DFT results

With GGA-PBEsol, we obtain for ordered HgS0.625Te0.375 (P3m1) a second-order elastic constant C44 of 11.73 GPa, a VRH Poisson's ratio of 0.372, a polycrystalline P-wave velocity of 2.965 km/s, a shear sound speed (polycrystalline) of 1.336 km/s and a Debye temperature (elastic) of 146.8 K.
With DFT-LDA, we obtain for the Mg-Y-Ag compound Mg2YAg (F-43m) a second-order elastic constant C44 of 41.88 GPa, a VRH Poisson's ratio of 0.309, a polycrystalline P-wave velocity of 4.488 km/s, a shear sound speed (polycrystalline) of 2.360 km/s and a Debye temperature (elastic) of 286.2 K.
Calculations on indium gallium aluminum antimonide (In3Ga2Al2Sb7) (I-4m2) with PET-OMAD-S (machine-learned potential) yield a second-order elastic constant C44 of 30.18 GPa, a VRH Poisson's ratio of 0.283, a Vickers hardness (empirical model) of 3.444 GPa, a polycrystalline P-wave velocity of 3.778 km/s, a shear sound speed (polycrystalline) of 2.078 km/s and a Debye temperature (elastic) of 219.0 K.
Calculations on YVO4 (I41/amd) with r²SCAN yield a second-order elastic constant C44 of 49.98 GPa, a highest phonon frequency at q = 0 for the cell used in the calculation of 914.9 1/cm, a VRH Poisson's ratio of 0.332, a polycrystalline P-wave velocity of 7.075 km/s, a shear sound speed (polycrystalline) of 3.552 km/s and a Debye temperature (elastic) of 500.1 K. Experimentally, it has a C44 of 48.2 GPa (zircon, 300 K, ultrasonic). Experimentally, YVO4 (I41/amd) has a Poisson's ratio of 0.33 (single crystal, Nd-doped).
Calculations on Au2PdSn (R3m) with GGA-PBEsol yield a second-order elastic constant C44 of -2.62 GPa, an intraband plasma frequency ωp (isotropic average) of 6.477 eV, an unscreened plasma energy in the basal plane of 6.361 eV, a ħω_p,c of 6.702 eV, a ρ0λ averaged over transport directions of 10.53 10⁻¹⁶ Ω m² and a product of resistivity and electron mean free path in the ab plane of 10.66 10⁻¹⁶ Ω m².
With SevenNet-l3i5 (machine-learned potential), we obtain for Cu5ZnSe (P4/mmm) a second-order elastic constant C44 of 29.43 GPa, a VRH Poisson's ratio of 0.365, a polycrystalline P-wave velocity of 4.181 km/s, a shear sound speed (polycrystalline) of 1.927 km/s and a Debye temperature (elastic) of 269.0 K.
With PET-OMAD-S (machine-learned potential), we obtain for magnesium lead phosphide (MgPbP2) (I-42d) a second-order elastic constant C44 of 28.80 GPa, a VRH Poisson's ratio of 0.328, a polycrystalline P-wave velocity of 4.089 km/s, a shear sound speed (polycrystalline) of 2.069 km/s and a Debye temperature (elastic) of 232.4 K.
Calculations on Nb4B2SnP (P-6m2) with SevenNet-l3i5 (machine-learned potential) yield a second-order elastic constant C44 of 80.20 GPa, a VRH Poisson's ratio of 0.311, a polycrystalline P-wave velocity of 5.734 km/s, a shear sound speed (polycrystalline) of 3.003 km/s and a Debye temperature (elastic) of 402.8 K.
With GGA-PBEsol, we obtain for ordered Ba0.5Sr0.5SO3 (R-3) a second-order elastic constant C44 of 18.77 GPa, a VRH Poisson's ratio of 0.367, a polycrystalline P-wave velocity of 4.192 km/s, a shear sound speed (polycrystalline) of 1.921 km/s and a Debye temperature (elastic) of 251.9 K.
With MACE-MPA-0 (machine-learned potential), we obtain for TiPtHg (P4/nmm) a second-order elastic constant C44 of 39.91 GPa, a VRH Poisson's ratio of 0.366, a polycrystalline P-wave velocity of 3.096 km/s, a shear sound speed (polycrystalline) of 1.424 km/s and a Debye temperature (elastic) of 181.6 K.
With PBE0, we obtain for Fr2PI4Br (I4mm) a second-order elastic constant C44 of 4.52 GPa, a highest phonon frequency at q = 0 for the cell used in the calculation of 378.9 1/cm, an enthalpy of mixing ΔH_mix from the I4mm end members Fr2PBr5 and Fr2PI5 of 0.022 meV per atom, a VRH Poisson's ratio of 0.267, a polycrystalline P-wave velocity of 1.601 km/s and a shear sound speed (polycrystalline) of 0.903 km/s.
Calculations on the Ta-Ag-Pt-Pd compound TaAgPtPd (I-4m2) with SevenNet-0 (machine-learned potential) yield a second-order elastic constant C44 of 79.66 GPa, a VRH Poisson's ratio of 0.389, a polycrystalline P-wave velocity of 4.535 km/s, a shear sound speed (polycrystalline) of 1.933 km/s and a Debye temperature (elastic) of 257.3 K.